We ran BEEF-vdW on YAg6Al4 (space group P-6m2) and found that its electronic DOS in a window of about ±0.4 eV centered on the Fermi energy is 0.349 states/eV per atom. When In3Ga2P2Sb3 (space group R3m) is calculated with PBEsol, the volume is 29 Å³ per atom. We ran PBEsol on the (110) surface of RuIr3 (space group P4/mmm) (5.7 Å film) and found that its electron work function is 5.4 eV. We ran HSE06 on HfTi2Sb (space group Cmcm) and found that its theoretical band gap is 0.0 eV. When a neutral Br vacancy (11-fold site) in BaBr2 (space group P31m) (bromine-rich, 27 atoms/cell) is calculated with vdW-DF-C09 (remark: doubtful: it includes the strain energy of another functional's geometry), the energy of formation is 5.6 eV. When B20 RuSi is calculated with r²SCAN, the unit-cell edge length a is 4.705 angstrom. In experiments on it, a = 4.707 Å (B20). When the (101) surface of CaRuAsF (space group P4/nmm) (10.8 Å film) is calculated with AM05, the electron work function is 3.8 eV. When a neutral C interstitial defect in Y2Co3Ge (space group R-3m) (24-atom simulation cell) is calculated with TM (remark: doubtful: the cells may be in different spin or electronic states, so their differences needn't come from the stated change), the electronic DOS in a window of about ±0.4 eV centered on the Fermi energy is 0.880 states/eV per atom. We ran sX-LDA on ordered In0.125Ga0.875P (space group R3m) and found that its theoretical largest energy gap near the Fermi level is 1.567 eV and its theoretical energy gap between occupied and unoccupied states is 1.567 eV. When Sb2Te3 (space group C2/m) is calculated with PET-OMat-S+D3(BJ) (machine-learned potential), the volume is 32 Å³ per atom. In the lab, Sb2Te3 (R-3m) shows a volume of 31.24 Å³/atom (diffraction). We ran PBEsol on Au4SiGeO6 (space group P1) (remark: doubtful: two programs disagree under PBEsol) and found that its ΔHf is -0.9 eV/atom. We ran r²SCAN+D3(BJ) on substitutional Nb on the Re site (site 1 of 2) in MoReS2Te2 (space group P3m1) (substitution level 1/6) and found that its substitution energy E_sub is -3.6 eV. We ran r²SCAN on the (10-10) surface of Nb5Mo4 (space group P-3m1) (7.8 Å thick film) and found that its electron work function is 3.8 eV. We ran r²SCAN on Zr on a lattice site in V (space group Im-3m) (substitution level 1/32) and found that its electronic DOS in a window of about ±0.4 eV centered on the Fermi energy is 1.562 states/eV per atom. When CoGa2 (space group Fm-3m) is calculated with HSE06, the electronic DOS in a window of about ±0.4 eV centered on the Fermi energy is 0.437 states/eV per atom. We ran r²SCAN+SOC on the (11-20) surface of Ti2GaC MAX phase (space group P63/mmc) (6.1 Å film) and found that its electronic DOS in a window of about ±0.2 eV centered on the Fermi energy is 0.685 states/eV per atom. When the (0001) surface of CaAu3Zn3 (space group P63/m) (6.3 Å film) is calculated with HSE12 (remark: doubtful), the electronic DOS in a window of about ±0.2 eV centered on the Fermi energy is 0.280 states/eV per atom. We ran HISS on neutral Zn on the Ir site in ZrIr2Zn (space group Fm-3m) (32-atom simulation cell) and found that its electronic DOS in a window of about ±0.4 eV centered on the Fermi energy is 0.139 states/eV per atom. When the (001) surface of CaCrO3 (space group Pnma) (5.2 Å thick film) is calculated with PBEsol (remark: not the ground state), the electron work function is 4.3 eV. When a neutral Ir vacancy in Nb3Ru7Ir2 (space group P-4m2) (48-atom cell) is calculated with MGGAC (remark: doubtful: the average over energy may be far from the value at the Fermi level itself, and can even change the other way), the electronic DOS in a window of about ±0.4 eV centered on the Fermi energy is 0.960 states/eV per atom. When the (110) surface of AuAgSb (space group F-43m) (4.5 Å thick film) is calculated with HSEsol, the theoretical band gap is 0.0 eV. When substitutional I on the Se site in ScSe (space group P-6m2) (substitution level 1/18) is calculated with HSEsol, the electronic DOS in a window of about ±0.4 eV centered on the Fermi energy is 0.838 states/eV per atom. When substitutional Zn on the Sn site in Ti3Sn (space group Pm-3m) (substitution level 1/8) is calculated with MS-PBEl, the electronic DOS in a window of about ±0.4 eV centered on the Fermi energy is 1.352 states/eV per atom. We ran HSE06+D3(BJ) on a neutral O interstitial defect in ordered InTe0.25Se0.5S0.25 (space group Pm) (32-atom simulation cell) and found that its theoretical largest energy gap near the Fermi level is 1.112 eV and its theoretical energy gap between occupied and unoccupied states is 1.112 eV. We ran HSE06 on the (100) surface of orthorhombic BeSiN2 (space group Pna21) (5.0 Å film) and found that its theoretical band gap is 4.3 eV. When neutral interstitial Cu in LuCuZnAs2 (space group P3m1) (30-atom simulation cell) is calculated with r²SCAN, the electronic DOS in a window of about ±0.4 eV centered on the Fermi energy is 0.160 states/eV per atom. We ran r²SCAN on the (010) surface of CuIn2Se3Cl (space group Cm) (8.2 Å thick film) and found that its E_surf is 0.5 J/m². When the (100) surface of Sc5Co (space group C2/m) (5.1 Å thick film) is calculated with HSE06 (remark: doubtful: it includes the strain energy of another functional's geometry), the E_surf is 1.2 J/m². When substitutional P on the Si site (site 3 of 4) in ordered Ge0.25Si0.75 (space group P-4m2) (substitution level 1/24) is calculated with r²SCAN, the substitution energy E_sub is 0.3 eV. We ran r²SCAN on CrSi2-type TaGe2 and found that its unit-cell edge length a is 4.967 angstrom and its c-axis length is 6.751 angstrom. Measurements on it find a = 4.95, c = 6.74 Å (hexagonal). When neutral interstitial Ge in SrRuGe3 (space group P6_3/mmc) (30-atom supercell, elemental reference states) is calculated with r²SCAN+SOC (remark: doubtful: it includes the strain energy of another functional's geometry), the energy of formation is 3.2 eV. We ran PET-OMat-S (machine-learned potential) on HfZrRuCo (space group F-43m) and found that its bulk modulus K is 164 GPa.